crystal & symmetry & case & method & remark & result & observed \\
\hline
Li₂BeI₄ & Pnma, no. 62 & - & r2SCAN+rVV10 & - & net spin moment 0.0 μB per atom & - \\
CaMn2Ge2 & I4/mmm & - & r²SCAN & - & shear modulus μ 48 GPa; tensile modulus 116 GPa & - \\
Tm₂Au₂Sn & P4₂/mnm, no. 136 & - & r2SCAN, for the best-conducting or the mean polarisation & above a zero of ε1 at 6.23 eV that is too damped to count & lowest plasmon energy for the most conductive or the average polarisation 14.53 eV & - \\
LiCaNi₂P₂ & P3̄m1, no. 164 & - & r2SCAN+rVV10 & - & calculated band gap Eg 0.0 eV & - \\
Cs₂AgYBr₆ (110) & Fm3̄m, no. 225 & - & r²SCAN & - & γ_surf 0.2 J/m^2 & - \\
Cu₂MgSiS₄ & I4̄2m, no. 121 & - & r²SCAN & - & calculated density 3.44 g/cm^3; energy above the convex hull of competing phases 3 meV per atom; cohesive energy per atom 4.09 eV per atom & Cu2MgSiS4 (phase not stated): density 3.392 g/cm³ (X-ray density, orthorhombic) \\
Ni2TaAl & Fm-3m & - & GGA-PBEsol & - & E_form -0.5 eV per atom & - \\
Sc₄Al₄O₁₁ & P1, no. 1 & - & the Bethe-Salpeter equation (on r2SCAN's bands) & - & BSE binding energy of the lowest singlet exciton 0.648 eV; E(S1) − E(T1) 559.0 meV; lowest bright exciton oscillator strength for optimally polarised light 1.4 per nm³; total oscillator strength per unit volume of the lowest-energy bright exciton 0.46 per nm³; splitting between the lowest singlet and the first non-dark singlet 0.000 meV; E(first bright exciton) − E(S1) 0.000 meV & - \\
SrLa₂Te₄ (110) & I4̄2d, no. 122 & - & r2SCAN+rVV10 & - & γ_surf 0.7 J/m^2 & - \\
La₂ON & R3̄m, no. 166 & - & GGA-PBEsol & - & calculated density 7.40 g/cm^3; energy above the convex hull of competing phases -12 meV per atom; density of states at the Fermi level 0.30 per eV per atom & - \\
Bi₂FeS₄ & Pnma, no. 62 & - & r²SCAN & - & B0 37 GPa & - \\
ZnGa₄As₄S (112̄3) & R3m, no. 160 & - & r²SCAN & may be polar & γ_surf 0.8 J/m^2 & - \\
NaBa₂O & Cmme, no. 67 & - & GGA-PBEsol & - & volume per atom 42 Å^3/atom & - \\
MgBeSn2P4 & I-4 & - & r2SCAN, on the structure from B3LYP & - & optical relative permittivity at the r²SCAN level 9.36 & - \\
Na₂TeO₃ & P2₁/c, no. 14 & - & r²SCAN & - & net spin moment 0.0 μB per atom & - \\
Cd₄Te₃S & R3m, no. 160 & - & Boltzmann equation in r2SCAN & - & coherence fraction κC/(κP + κC) at room temperature from r2SCAN BTE calculations 4.00 %; ratio of maximum to minimum directional lattice thermal conductivity at room temperature from the Boltzmann transport equation with the r2SCAN functional 1.03; lowest principal lattice thermal conductivity at room temperature from the phonon Boltzmann equation with r2SCAN force constants 3.29 W m-1 K-1; mean phonon Γ/ω at room temperature (r2SCAN BTE) 3.10 %; mean phonon thermal conductivity at room temperature calculated with the r2SCAN functional 3.36 W m-1 K-1 & - \\
MgCdSe₂ & P4̄m2, no. 115 & - & a thermal average over PBEsol's bands (fitted to HSE06's) & - & electron conductivity effective mass (HSE06) 0.180 mₑ & - \\
Cu₄TiTe₄ (101) & I4̄2m, no. 121 & - & r²SCAN & - & ionization energy 4.8 eV & - \\
Y4ZnGa3 & Imm2 & - & G0W0@r2SCAN & - & G0W0 electron lifetime at 2 eV 3.4 fs; hot-electron inelastic mean free path at 2 eV calculated with G0W0 1.3 nm; hot-electron inelastic mean free path at 5 eV calculated with G0W0 0.4 nm; τh at 2 eV (G₀W₀) 1.9 fs; hot-hole inelastic mean free path λh at 2 eV from one-shot GW 0.8 nm & - \\
Pt₃Cu₄Ag & Pmmm, no. 47 & spin-orbit: if heavy & the Boltzmann equation for a metal (r2SCAN, scaled by Ziman's formula, with PBEsol's spin-orbit correction) & - & ρph(77 K) from Ziman's formula (r2SCAN, with any SOC correction) 1.85 μΩ cm & - \\
Cr₈O₂₁ & P1̄, no. 2 & - & Meep, on r2SCAN with the gap of HSE06 & - & extinction ratio of the wire-grid polariser at a wavelength of 365 nm 8.3 dB; 365 nm transmittance as a wire-grid polarizer 80 % & - \\
Sc₃AgO & I4/mcm, no. 140 & - & r²SCAN & - & phonon MFP at 50% of cumulative κL at room temperature from the Boltzmann transport equation with r2SCAN 12.4 nm; four-phonon contribution to the total scattering rate of heat-carrying phonons at room temperature (BTE, r2SCAN) 4.0 % & - \\
Y3AlS6 & Pnnm & - & Boltzmann equation in r2SCAN & - & coherence fraction κC/(κP + κC) at room temperature from r2SCAN BTE calculations 44.38 %; ratio of maximum to minimum directional lattice thermal conductivity at room temperature from the Boltzmann transport equation with the r2SCAN functional 2.50; smallest principal value of the lattice thermal conductivity tensor at room temperature calculated with the r²SCAN functional 0.69 W m-1 K-1; mean phonon Γ/ω at room temperature (r2SCAN BTE) 7.81 %; orientation-averaged phonon thermal conductivity at room temperature from r²SCAN Boltzmann transport calculations 1.05 W m-1 K-1 & - \\
CeThN₂ & R3̄m, no. 166 & - & r²SCAN & - & shear modulus μ 84 GPa; tensile modulus 210 GPa & - \\
BiCdO₃ & R3, no. 146 & - & r²SCAN & - & calculated density 8.51 g/cm^3; energy above the convex hull of competing phases 22 meV per atom; cohesive energy per atom 3.53 eV per atom & - \\
rock-salt BaTe & Fm3̄m, no. 225 & - & r²SCAN & - & volume per atom 44 Å^3/atom & volume 42.62 Å³/atom (diffraction) \\
Nd₂MgGe₂ & P4/mbm, no. 127 & - & r²SCAN & - & volume per atom 24 Å^3/atom & - \\
wurtz-stannite AgCd₂GaS₄ & - & - & r²SCAN & - & r2SCAN-BTE phonon thermal conductivity at room temperature, maximised over all directions 2.11 W m-1 K-1 & - \\
La2Ti2O7 & Cmc21 & - & an independent-particle absorption spectrum (r2SCAN, shifted to HSE06's gap) & - & calculated absorption onset relative to the band gap 0.19 eV; birefringence at 589 nm 0.031; optical constant n at 589 nm 2.22 & - \\
CuNi3O6 & P-1 & double counting: fixed, bands: r2scan, kelvin: 600, wavelength: 5000 & r2SCAN+DMFT at 600 K with no U on the anions and a fixed double counting, paramagnetic, from the conductivity under 0.5 eV & - & plasma energy ħω_p from σ1(ω) below 0.5 eV in dynamical mean-field theory 2.49 eV & - \\
In₃GaO₆ & Ia3̄, no. 206 & temperature: 300, mass of: Ga, mass: 50.9 & Boltzmann equation in PET-MAD, on a structure that the potential relaxed and DFT didn't, with Ga's mass set to 50.9 & - & orientationally averaged κph at room temperature from the BTE with a machine-learned force field and an artificial mass for one element 7.42 W m-1 K-1; κL along the highest-κL direction with one element's mass modified (BTE, MLIP, 300 K) 7.42 W m-1 K-1; lattice thermal conductivity along the least conductive direction at room temperature (BTE, machine-learned potential, atomic mass of one element changed) 7.42 W m-1 K-1; ratio of maximum to minimum directional lattice thermal conductivity at room temperature from the Boltzmann transport equation with a machine learning potential and a modified atomic mass for one element 1.00; isotopically pure κ_lat at room temperature (orientational average, phonon BTE, machine-learned force field, mass substitution on one element) 7.43 W m-1 K-1; phonon ⟨Γ/ω⟩ at room temperature (MLIP, BTE, modified mass for one element) 2.26 % & - \\
Ni₇PtSi₈ (11̄0) & P1̄, no. 2 & NM calculation & r²SCAN & - & γ_surf 1.8 J/m^2 & - \\